DFT results

Crystal & Space group & Case & Functional & Remark & Result & observed \\
\hline
Ti3Cu3S8 (titanium copper sulfide) & R-3m, No. 166 & - & TASK & - & density of states within about 0.4 eV of the Fermi level 0.338 states/eV per atom & - \\
(100)-oriented intermetallic Fe7Ir surface & I4/mmm, No. 139 & thickness t = 6.0 Å & HSE06 & doubtful: it includes the strain energy of another functional's geometry & surface energy 2.25 J/m² & - \\
low-pressure Mg3BN3 & - & - & HSE06 & - & lattice constant a 3.533 Å; lattice constant c 16.02 Å & a = 3.545, c = 16.035 Å (diffraction) \\
intermetallic Pd5Ag3 & Cmmm, No. 65 & - & r2SCAN+rVV10 & - & volume 15.5 Å³ per atom & - \\
ZrTiPd2Cu2Al2 & P-4m2, No. 115 & Ti_Zr^×, simulation box of 32 atoms & HSE06 & - & density of states within about 0.4 eV of the Fermi level 0.345 states/eV per atom & - \\
HfSeHBr & R3m, No. 160 & two-dimensional crystal, thickness 1 layer & r2SCAN+D3(BJ) & - & electron effective mass 1.23 electron masses & - \\
MgCd4O5 (magnesium cadmium oxide) & I4/mmm, No. 139 & (001) slab, thickness t = 11.5 Å & HSE06 & - & surface energy 0.54 J/m² & - \\
Ge2Si7C & R3m, No. 160 & - & HSE06 & - & density of states within about 0.4 eV of the Fermi level 0.027 states/eV per atom & - \\
(100)-oriented BaSe2S surface & P-421m, No. 113 & thickness t = 7.1 Å & mTASK & - & electron affinity 3.06 eV & - \\
SrCaTe4 & P4/nbm & (100) surface, 6.8 Å film & LDA & - & ionization energy 5.40 eV & - \\
(100)-oriented Cd2HgS2Se surface & Cmc21, No. 36 & thickness t = 6.3 Å & r²SCAN & - & electron affinity 4.12 eV & - \\
Al2S2Se & C2/m, No. 12 & two-dimensional crystal, 4L & rVV10 & - & cleavage energy 0.32 J/m² & - \\
Cd5HgSe6 & P31m & Zn substituting for Cd (site 2 of 2), 1 in 15 & r²SCAN & doubtful: it includes the strain energy of another functional's geometry & substitution energy -0.11 eV & - \\
NbVC (niobium vanadium carbide) & P3m1, No. 156 & v_Nb^× (site 1 of 3), simulation box of 36 atoms & LDA & - & density of states within about 0.4 eV of the Fermi level 0.691 states/eV per atom & - \\
(10-10)-oriented intermetallic Ca3PtGa3Sn2 surface & P-62m, No. 189 & thickness t = 6.2 Å & HSE06 & - & computed band gap 0.00 eV & - \\
(001)-oriented intermetallic Mg2Y surface & I41/amd, No. 141 & thickness t = 20.6 Å & r²SCAN & - & work function 3.01 eV & - \\
Ga4Bi3SbS8 & R-3m, No. 166 & - & PBEsol & - & formation energy -0.35 eV per atom & - \\
Zn2In2O5 & R3m & (11-20) surface, 6.9 Å film & HSE06 & - & surface energy 0.88 J/m² & - \\
SrCo2N2 (strontium cobalt nitride) & I4/mcm, No. 140 & V_Sr^×, 30-atom supercell, referenced to the pure elements & PBEsol & - & formation energy 3.79 eV & - \\
MoW3Sb6 (molybdenum tungsten antimonide) & Cm, No. 8 & - & PET-MAD-S 1.6 (machine-learned potential) & - & shear modulus (Hill average) 58.25 GPa; Young's modulus (Hill average) 146.5 GPa; highest zone-centre vibration of the computed cell 274.7 cm⁻¹; energy of mixing from Mo2Sb3 and W2Sb3 in the C2/m structure -2.717 meV/atom; Poisson's ratio (Hill average) 0.257; longitudinal speed of sound in a polycrystal 4.084 km/s & - \\
intermetallic CoNi5Cu4 & P4/mmm, No. 123 & - & PBEsol & - & computed band gap 0.00 eV & - \\
intermetallic Zr6IrCu5 & Cmmm, No. 65 & - & PBEsol & without LO-TO splitting & highest zone-center phonon 211 cm⁻¹ & - \\
B5N3P2 & Imm2, No. 44 & Si_B (next to 4 N), site fraction 1/35 & r²SCAN & - & computed gap between filled and empty levels 0.000 eV & - \\
(110)-oriented intermetallic CaLaInGa surface & F-43m, No. 216 & thickness t = 8.0 Å & MVS & - & computed band gap 0.00 eV & - \\